cubic VFeSb (F$\bar{4}$3m, No. 216)
functional: DFT (r2SCAN)
bulk modulus: 66 GPa

tetragonal ZrCu$_2$Al$_5$ (I4/mmm, No. 139)
functional: DFT (r2SCAN)
bulk modulus: 121 GPa

RbInO2 (R-3m)
functional: DFT (r2SCAN)
bulk modulus: 99 GPa

tetragonal SiO$_2$ (I$\bar{4}$2d, No. 122)
functional: DFT (r2SCAN)
bulk modulus: 26 GPa
measured: SiO2 (rutile type, P42/mnm): bulk modulus 313 GPa (single crystal, single-crystal XRD compression)

orthorhombic Hf$_4$GaC$_2$ (Cmcm, No. 63)
functional: DFT (r2SCAN)
bulk modulus: 175 GPa

rhombohedral ScZrN$_2$ (R$\bar{3}$m, No. 166)
functional: DFT (r2SCAN)
bulk modulus: 237 GPa

rhombohedral Zr$_5$Ti$_3$N$_8$ (R$\bar{3}$m, No. 166)
functional: DFT (r2SCAN)
bulk modulus: 266 GPa

orthorhombic Cd$_2$ZnS$_3$ (Imm2, No. 44)
functional: DFT (r2SCAN)
bulk modulus: 66 GPa

tetragonal Hf$_5$BN$_4$ (I4/m, No. 87)
functional: DFT (r2SCAN)
bulk modulus: 255 GPa

orthorhombic ZnGeN$_2$ (Pna2$_1$, No. 33)
functional: r2SCAN+rVV10
bulk modulus: 190 GPa

cubic Zn$_4$Se$_3$S (P$\bar{4}$3m, No. 215)
functional: DFT (r2SCAN)
bulk modulus: 68 GPa

LiSnS2 (R-3m)
functional: DFT (r2SCAN)
bulk modulus: 51 GPa

trigonal MgZn$_4$Se$_5$ (P3m1, No. 156)
functional: DFT (r2SCAN)
bulk modulus: 61 GPa

tetragonal CaHI (P4/nmm, No. 129)
functional: r2SCAN+rVV10
bulk modulus: 25 GPa

rhombohedral CrTiN$_2$ (R$\bar{3}$m, No. 166)
functional: DFT (r2SCAN)
bulk modulus: 280 GPa

rhombohedral Hf$_2$NiAl$_3$ (R$\bar{3}$m, No. 166)
functional: DFT (r2SCAN)
bulk modulus: 140 GPa